DFT results

r2SCAN run on Cu2MnGeSe4 (space group Pmn21) finished: calculated energy gap = 0.6 eV; vs measured: band gap 1.48 eV
r2SCAN run on Ru4Si3 (space group Pnma) finished: calculated energy gap = 0.0 eV
HSE06 run on niobium oxide arsenate (space group P-1) finished: calculated energy gap = 3.8 eV
HSE06 run on NaLiZn4Ta4F30 (space group P2/c) finished: calculated energy gap = 6.7 eV
HSE06 run on Ca4Ti3O10 (space group P21/c) finished: calculated energy gap = 4.0 eV
r2SCANh run on Sr16Ag2Zr3Ti11O48 (space group P1) finished: calculated energy gap = 1.2 eV
r2SCANh run on NaLiSr8Si2S8 (space group C2) finished: calculated energy gap = 1.7 eV
r2SCAN run on Al2Ge9 (space group Pmma) finished: calculated energy gap = 0.0 eV
HSE06 run on Rb2In6WMo23Se10S14 (space group Pm) finished: calculated energy gap = 0.2 eV
HSE06 run on Y3AlO6 (space group Cmc21) finished: calculated energy gap = 6.1 eV
r2SCAN+U run on Mg4Fe8(PO4)(SO4)7F8 (space group P1) finished: calculated energy gap = 0.5 eV
r2SCAN run on Mg2SeS (space group Pmmn) finished: calculated energy gap = 3.3 eV
DD-RSH-CAM with spin-orbit coupling run on Li5Ag4CuSc6In4O20 (space group C2/m) finished: calculated energy gap = 4.2 eV
r2SCAN run on Mn8Fe8Si15 (space group P1), spin-unpolarized finished: calculated energy gap = 0.0 eV
HSE06 run on ZnNi3O4 (space group I4/mmm) finished: calculated energy gap = 3.8 eV
HSE06 run on La4Mg3W3O18 (space group P-3) finished: calculated energy gap = 4.1 eV
HSE06 run on In4GaSbAs4 (space group I-4) finished: calculated energy gap = 0.4 eV
HSE06 run on BaCeO(O2)2 (space group Pmmm) finished: calculated energy gap = 2.4 eV
HSE06 run on La5Y5Th5H4O20F6 (space group Cm) finished: calculated energy gap = 5.6 eV
r2SCAN run on K2Cu2Pt3S8 (space group C2/m) finished: calculated energy gap = 0.6 eV
GW (G0W0@r2SCAN) run on SnF3 (space group C2/c), start: r²SCAN finished: calculated energy gap = 6.9 eV
G0W0 with spin-orbit coupling run on cadmium sulfide (space group Cmmm) finished: calculated energy gap = 1.1 eV; vs measured: CdS (P63mc): band gap 2.4 eV (295 K)
r2SCAN run on Y2RhGe6 (space group Cmce) finished: calculated energy gap = 0.0 eV
DD-r2SCANH with spin-orbit coupling run on BaYCuSe3 (space group P21/m) finished: calculated energy gap = 1.8 eV